First-principles data

Crystal, Symmetry, Theory, Result, lab value
rocksalt SnSe, -, r2SCAN+rVV10, cell volume per atom 26.8 Å3/atom, volume = 27.27 Å³/atom (diffraction)
tetragonal La₂H₅, "P4/nmm, #129", r2SCAN+rVV10, cell volume per atom 12.5 Å3/atom, -
cubic KBaSb, "F4̄3m, #216", r2SCAN+rVV10, cell volume per atom 45.9 Å3/atom, -
NpTcB4, Cmmm, DFT (r2SCAN), calculated Eg 0.00 eV, -
tetragonal Zn₂SeCl₂, "P4̄m2, #115", G0W0 from r2SCAN (with r2SCAN's spin-orbit coupling added), "calculated spin-orbit-corrected G0W0 minimum direct gap 3.53 eV; calculated ΔEg (direct minus fundamental, SOC-corrected G0W0) 0.00 eV", -
orthorhombic BaTe, "Cmcm, #63", hybrid DFT (HSE06), calculated minimum direct band gap 1.97 eV, -
cotunnite-type ThO₂, -, DFT (r2SCAN), cell volume per atom 13.7 Å3/atom, ThO2 (Fm-3m): volume = 14.57 Å³/atom (diffraction)
hexagonal KHgPb, "P6₃/mmc, #194", DFT (r2SCAN), E_form -0.20 eV atom⁻¹, -